Computed values

cubic AsB, on the r2SCAN structure | HISS | calculated E_gap 2.16 eV [expt.: band gap = 1.82 eV (zincblende)]
orthorhombic cobalt phosphide (CoP) (space group Pnma) | BLYP | C33 253 GPa | C44 95.3 GPa | C66 82.7 GPa
orthorhombic CePt intermetallic (space group Cmcm) | HSE06 | formation energy from the elements -1.30 eV atom⁻¹ [expt.: formation enthalpy = -207.6 kJ/mol, or -1.076 eV/atom (298 K, high temperature calorimetry)]
calcite-type BO3V | HSE06 | unit cell dimension a 4.609 angstrom | unit-cell parameter c 14.573 angstrom [expt.: a = 4.573, c = 14.32 Å (diffraction)]
Tl-2212 (Ba2CaCu2O8Tl2) | revTPSS | V/N 14.7 Å³/atom [expt.: volume = 14.52 Å³/atom (diffraction)]
normal spinel Fe2O4Zn | PBE0 (remark: without LO-TO splitting) | top zone-centre optical mode 681 cm⁻¹ [expt.: highest zone-centre phonon = 647 cm⁻¹ (spinel, 300 K, Raman spectroscopy)]
RbAuI3 (space group C2/m) | r2SCAN | V/N 42.1 Å³/atom [expt.: volume = 40.85 Å³/atom (295 K, diffraction)]
yttrium gallium garnet (Ga5O12Y3) | MS2 | G (polycrystalline average) 84.9 GPa | effective isotropic Young modulus Y 219 GPa | polycrystalline Poisson's ratio ν 0.287 | C11 277 GPa | C12 119 GPa | C13 119 GPa [expt.: shear modulus = 92 GPa (garnet, single crystal, average from measured elastic constants, Brillouin scattering), Young's modulus = 235 GPa (garnet, single crystal, average from measured elastic constants, Brillouin scattering), Poisson's ratio = 0.28 (garnet, single crystal, average from measured elastic constants, Brillouin scattering), C11 = 290.3 GPa (ultrasonic velocities), C12 = 117.3 GPa (ultrasonic velocities)]